Simulation summary

When CdAlS₂Cl (space group No. 10) (P = 1.5 GPa) is calculated with SevenNet-l3i5 (machine-learned potential), the V/N is 23 Å³/atom.
We ran DFT (LDA) on In2SeS (space group P21/m) and found that its V/N is 23 Å³/atom.
We ran DFT-PBE on RuRhAl2 (space group Fm-3m) and found that its V/N is 14 Å³/atom.
We ran MACE-MPA-0 (machine-learned potential) on Nb₂AsP (space group No. 44) (-0.5% strain applied along the [100] axis) and found that its V/N is 16 Å³/atom.
We ran DFT-PBEsol on CsReN₂F₂ (space group No. 15) (-2% strain applied along the [100] axis) and found that its V/N is 19 Å³/atom.
We ran DFT-PBE on K₅Cl₄Br (space group No. 166) and found that its V/N is 34 Å³/atom.
We ran DFT-PBEsol on WMoO₆ (space group No. 225) (under biaxial strain of +3% in the (001) plane) and found that its V/N is 14 Å³/atom.
We ran PET-OMat-S+D3(BJ) (machine-learned potential) on In₂Al₂BAs₅ (space group No. 8) and found that its V/N is 23 Å³/atom.
When Ga4Al4P3As5 (space group Pm) (+0.8% uniaxial strain along [010]) is calculated with DFT-PBEsol, the V/N is 22 Å³/atom.
In the lab, InAs (F-43m) shows a volume of 27.79 Å³/atom (diffraction). When wurtzite indium(III) arsenide (space group No. 186) is calculated with revPBE, the V/N is 30 Å³/atom.
We ran DFT (LDA) on WCrSi₄ (space group No. 65) (under biaxial strain of +0.8% in the (001) plane) and found that its V/N is 13 Å³/atom.
When Lu₂ScInN₄ (space group No. 119) (under biaxial strain of -2.25% in the (110) plane) is calculated with RPBE, the V/N is 13 Å³/atom.